* C10H10At2N2Pd in C2/m: HSE06 calculated band-gap energy 2.35 eV
* HgGaCl4 in P-1: HSEsol calculated band-gap energy 3.61 eV
* TaNbCo5Ni in P4/mmm: HSE12s calculated band-gap energy 0.00 eV
* Ag2GeSiTe4 in Fmm2: HSE06 calculated band-gap energy 0.58 eV
* Sc2Rh4Pd2B in I4/mmm: r²SCAN calculated band-gap energy 0.00 eV
* Sc4SbS2 in Cmcm, -3% biaxial strain in the (001) plane: HSE06 calculated band-gap energy 0.00 eV
* LaFeIrSi2 in F222, I-4m2 order: PBEsol calculated band-gap energy 0.00 eV
* Ca2Pt in Fm-3m: r²SCAN calculated band-gap energy 0.00 eV
* VPb2 in P6222: HSE06 (remark: not the ground state) calculated band-gap energy 0.00 eV
* rhombohedral lanthanum gallate in R-3c, at 4.5 GPa: SCAN0 calculated band-gap energy 6.96 eV [observed: LaGaO3 (Pnma) at ambient pressure: band gap = 4.4 eV]
* CaMg2CdTe3Se in C2/m: HSE06 calculated band-gap energy 0.98 eV
* MgCd3SeTe3 in P3m1, -3.6% biaxial strain in the (0001) plane: HSEsol calculated band-gap energy 1.18 eV
* RuCrSb2 in Pmc2_1, spins up-up-down-down: PBEsol calculated band-gap energy 0.00 eV
* Ti2TaCu6 in P6/mmm, at 1.5 GPa: PBEsol calculated band-gap energy 0.00 eV
* Hf2FeCu3Al2 in P3m1: HISS calculated band-gap energy 0.00 eV
* Rh3Co in Pm-3m: OFR2 calculated band-gap energy 0.00 eV